| Formula | Symmetry | Case | lab value | Theory | Remark | Top optical phonon [cm⁻¹] |
|---|---|---|---|---|---|---|
| hexagonal tungsten disulfide (WS₂) | P6₃/mmc | +1.5% uniaxial strain along [1-100] | WS2 (P63/mmc): highest zone-centre phonon = 438 cm⁻¹ (at 300 K, by infrared reflectance, on a pressed pellet) | PET-OMat-S+D3(BJ) (machine-learned potential) | without LO-TO splitting | 434 |
| rhombohedral InScN₂ | R3̄m | -3.6% biaxial strain in the (0001) plane, other dimensions held | - | PET-OMat-S (machine-learned potential) | without LO-TO splitting | 610 |
| MoSTe | - | 2D sheet, +1% biaxial strain in its plane | - | DFT (PBE) | without LO-TO splitting | 398 |
| trigonal Sn₃SeTe₂ | P3̄m1 | +2.4% biaxial strain in the (0001) plane, other dimensions held | - | DFT (PBEsol) | without LO-TO splitting | 133 |
| cubic Ta₄CN₃ | Pm3̄m | - | - | SevenNet-l3i5 (machine-learned potential) | without LO-TO splitting | 541 |
| tetragonal Pb₂TeS | P4/mmm | +3.6% shear strain between [110] and [001] | - | PET-OMAD-S (machine-learned potential) | without LO-TO splitting | 98 |
| TaCu | P4/mmm | - | - | DFT (PBE) | without LO-TO splitting | 206 |
| tetragonal Al₂Ga | I4/mmm | at 7.5 GPa | - | DFT (PBE) | without LO-TO splitting | 325 |
| tetragonal NaAs | P4/mmm | - | - | DFT (PBEsol) | without LO-TO splitting | 219 |
| hexagonal TaSiC₂ | P6₃mc | - | - | PET-OMAD-S (machine-learned potential) | without LO-TO splitting | 744 |
| indium monosulfide (InS) | - | 2D sheet, on the lattice of InSe | - | DFT (PBEsol) | without LO-TO splitting | 266 |
| beta-copper(I) chloride | - | - | CuCl (F-43m): highest zone-centre phonon = 173 cm⁻¹ (single crystal, 80 K, Raman) | PET-OMAD-S (machine-learned potential) | without LO-TO splitting | 275 |
| tetragonal PZT 50/50 (Pb₂ZrTiO₆) | P4mm | - | - | DFT (PBE) | without LO-TO splitting | 741 |
| ZnSn₂O₃ | - | 2D sheet, +4% biaxial strain in its plane | - | PET-OMAD-S (machine-learned potential) | without LO-TO splitting | 508 |
| hexagonal boron arsenide (BAs) | P6₃/mmc | +3% biaxial strain in the (0001) plane, other dimensions held | unstrained BAs (zinc blende, F-43m): highest zone-centre phonon = 698 cm⁻¹ (single crystal, 294 K, Raman spectroscopy) | rev-vdW-DF2 | without LO-TO splitting | 721 |
| anatase (titanium dioxide) | - | - | highest zone-centre phonon = 639 cm⁻¹ (anatase, powder, Raman) | r²SCAN+D3(BJ) | without LO-TO splitting | 637 |
| matlockite (PbFCl) | P4/nmm | -3% biaxial strain in the (100) plane | - | DFT (PBEsol) | without LO-TO splitting | 298 |
| CdI2-type platinum diselenide | - | - | - | vdW-DF-cx | without LO-TO splitting | 222 |
| rhombohedral InAlO₃ | R3̄ | - | - | SevenNet-0 (machine-learned potential) | without LO-TO splitting | 642 |
| tetragonal Ru₂Pb₂O₅ | P4/mmm | - | - | MACE-MPA-0 (machine-learned potential) | without LO-TO splitting | 613 |
| monoclinic W₃Nb₃C₂N₄ | Cm | - | - | SevenNet-0 (machine-learned potential) | without LO-TO splitting | 645 |
| monoclinic zinc metastannate (ZnSnO₃) | C2/m | - | - | rigid-ion Morse (force field) | without LO-TO splitting | 786 |
| NbP | I41md | - | highest zone-centre phonon = 389.2 cm⁻¹ (non-centrosymmetric body-centred tetragonal (NbAs type), single crystal, 300 K, polarized micro-Raman) | optB88-vdW | without LO-TO splitting | 384 |
| WSSe | - | sheet, -0.8% biaxial strain in its plane | - | CHGNet 0.3.0 (machine-learned potential) | without LO-TO splitting | 389 |